DFT results

Formula & Space group & System & Theory & Result & experimental value \\
\hline
triclinic HfMg$_{4}$N$_{4}$ & P1, No. 1 & - & r²SCAN & cell volume per atom 11.9 Å³ per atom & - \\
tetragonal LiSiBO$_{4}$ & I-4, No. 82 & - & r²SCAN & cell volume per atom 9.4 Å³ per atom & volume = 9.29 Å³/atom (diffraction) \\
monoclinic Ta$_{2}$SiO$_{7}$ & C2, No. 5 & - & r²SCAN+rVV10 & formation energy per atom -3.10 eV atom⁻¹ & - \\
TiVN2 & P2/c & double counting: following, bands: pbesol, kelvin: 600 & PBEsol+DMFT at 600 K & smaller of the magnetic-ion shares of the valence and conduction band edge states in DMFT, taken as 0 when no gap exists or a wide band sets it 0.00 % & - \\
NiPt & Pmma & double counting: fixed, bands: r2scan, kelvin: 600 & r²SCAN+DMFT at 600 K with a fixed double counting, paramagnetic & DMFT spectral gap in the paramagnetic state 0.0 eV; largest persistent on-site moment along one axis in the paramagnetic DMFT solution 0.32 μB; maximum DMFT instantaneous local moment √⟨m_z²⟩ 1.05 μB & Pt0.5Ni0.5 (alloy, disordered fcc, Fm-3m): band gap = 0 eV (a metal, no gap) \\
orthorhombic CoLa$_{2}$SrO$_{6}$ & Cmc2$_{1}$, No. 36 & - & r²SCAN+U & formation energy per atom -2.82 eV atom⁻¹ & - \\
Mg2BeO3 & P61 & - & r²SCAN & density 3.01 g/cm^3; decomposition energy (negative if stable) 127 meV/atom; cohesive energy 5.47 eV atom⁻¹ & - \\
MgInAlO4 & P4122 & - & r²SCAN & net magnetic moment μ 0.00 μB/atom & - \\
tetragonal ordered Rb$_{0.5}$Li$_{0.5}$Cl & P4$_{1}$2$_{1}$2, No. 92 & - & PBE0 & net magnetic moment μ 0.00 μB/atom & - \\
rhombohedral Mo$_{6}$TiN$_{2}$S$_{6}$ & R-3, No. 148 & - & r²SCAN & formation energy per atom -0.61 eV atom⁻¹ & - \\
monoclinic Sn$_{4}$Mn$_{3}$Li$_{8}$O$_{15}$ & C2/m, No. 12 & - & r²SCAN+U & net magnetic moment μ 0.00 μB/atom & - \\
orthorhombic Pd$_{3}$NbTe$_{3}$ & Pmmn, No. 59 & - & r²SCAN+rVV10 & theoretical bandgap 0.00 eV & - \\